{"formula": "AlVTa2O8", "sg": "I-4, #82", "xc": "r²SCAN", "harmonic mean of the directional hole effective masses [m_0]": 4.643, "maximum local spin moment [μB]": 1.798}
{"formula": "Ta3Cr3Ge2", "sg": "R32, #155", "xc": "PET-OMat-S (machine-learned potential)", "G_Hill [GPa]": 82.68, "Young's modulus E in the Hill approximation [GPa]": 214.8, "C11 [GPa]": 287.6, "C12 [GPa]": 127.5, "C13 [GPa]": 122.0, "C33 [GPa]": 282.8}
{"formula": "selenium monosulfide", "sg": "P1, #1", "case": "at p = 1.5 GPa", "xc": "HSEsol", "calculated minimum direct band gap [eV]": 2.646}
{"formula": "CsBe4As3", "sg": "P4/mmm", "case": "-1.5% uniaxial strain along [001]", "xc": "HSE", "calculated band-gap energy [eV]": 1.19}
{"formula": "Ti2NbTe4", "sg": "C2/m", "xc": "TM", "mean density of states in a window of roughly ±0.2 eV centred on E_F [states/eV per atom]": 0.803, "spin polarization ratio near the Fermi energy [%]": 16.83, "maximum local spin moment [μB]": 0.726}
{"formula": "YB2", "sg": "P6/mmm", "case": "on the lattice of NpB2", "xc": "HSE", "mean density of states in a window of roughly ±0.4 eV centred on E_F [states/eV per atom]": 0.264}
{"formula": "monoclinic AgCNS", "case": "[100] axis strained uniaxially by -3%", "experiment": "unstrained AgCNS (C2/c): volume 17.71 Å³/atom (diffraction)", "xc": "GGA-PBEsol", "remark": "doubtful: it relaxed to a cell whose proportions differ from the given one's by over 8%", "cell volume per atom [Å³/atom]": 17.2}
{"formula": "MnPd5Bi", "sg": "P4/mmm, #123", "case": "spin-parallel state", "xc": "optB86b-vdW", "cell volume per atom [Å³/atom]": 17.2}
{"formula": "Zr6N", "sg": "P-31m, #162", "case": "[11-20] axis strained uniaxially by -0.5%", "xc": "GGA-PBEsol", "cell volume per atom [Å³/atom]": 19.9}
{"formula": "Cd2SnHg3Te6", "sg": "Cm, #8", "case": "at p = 2 GPa", "xc": "GGA-PBEsol", "cell volume per atom [Å³/atom]": 26.8}
{"formula": "VTiTaO6", "sg": "P4_2nm, #102", "xc": "GGA-PBEsol", "cell volume per atom [Å³/atom]": 10.7}
{"formula": "MgSn2Sb2", "sg": "R-3m, #166", "xc": "PET-MAD-S 1.6 (machine-learned potential)", "remark": "without LO-TO splitting", "top zone-centre optical mode [cm-1]": 169}
{"formula": "Mn6SSe4Te", "sg": "P3m1, #156", "case": "with the lattice vectors of Zn6SSe4Te", "xc": "GGA-PBEsol", "average nearest-neighbor distance [Å]": 2.428, "mean bond length between the Mn site and its 4 nearest neighbours [Å]": 2.461}
{"formula": "zirconium(IV) molybdate", "sg": "P-3m1, #164", "case": "[11-20] axis strained uniaxially by +1%", "xc": "r²SCAN+rVV10", "remark": "doubtful: the cells may differ in a second way, such as a distortion that only some of them made, so their differences needn't come from the stated change", "harmonic mean of the directional hole effective masses [m_0]": 2.982}
{"formula": "MnGeSe4", "sg": "C2/m, #12", "case": "(010)-layered antiferromagnetic order", "xc": "LDA", "magnetic moment [μ_B/atom]": 0.00}
{"formula": "CaWS4", "sg": "P2/c, #13", "xc": "GGA-PBEsol", "remark": "doubtful: the gap is so narrow that the bands may be inverted", "harmonic mean of the directional hole effective masses [m_0]": 0.559}
{"formula": "IrCo4Ni", "sg": "P3m1, #156", "xc": "GGA-PBEsol", "ΔE_f [eV atom⁻¹]": 0.07}
{"formula": "MgPbP2", "sg": "I-42d, #122", "case": "[001] axis strained uniaxially by +1.6%", "xc": "GGA-PBEsol", "average electron effective mass [m_0]": 0.06}
{"formula": "Ag2ZnSnOTe3", "sg": "Cm, #8", "xc": "HSE", "calculated band-gap energy [eV]": 0.00}
{"formula": "Ca3La6BC2Ga3", "sg": "C2/m, #12", "xc": "r²SCAN", "ΔE_f [eV atom⁻¹]": -0.23}
{"formula": "Na2SnI4", "sg": "Cmmm", "xc": "LDA", "remark": "doubtful", "harmonic mean of the directional hole effective masses [m_0]": 0.755}
{"formula": "C6H16ClIN2Zn", "sg": "C2/c, #15", "case": "at p = 3 GPa", "xc": "LDA", "calculated minimum direct band gap [eV]": 4.601}
{"formula": "Fe5Pb", "sg": "P4/mmm, #123", "xc": "PET-OMat-S (machine-learned potential)", "C44 [GPa]": 23.76, "isotropic Poisson ratio (VRH)": 0.377, "longitudinal acoustic velocity (polycrystalline average) [km s⁻¹]": 3.816, "transverse sound velocity v_t of the polycrystalline aggregate [km s⁻¹]": 1.693, "θ_D^el [K]": 235.1}
{"formula": "Cu7Au", "sg": "P-6m2, #187", "xc": "EAM (force field)", "remark": "without LO-TO splitting", "top zone-centre optical mode [cm-1]": 239}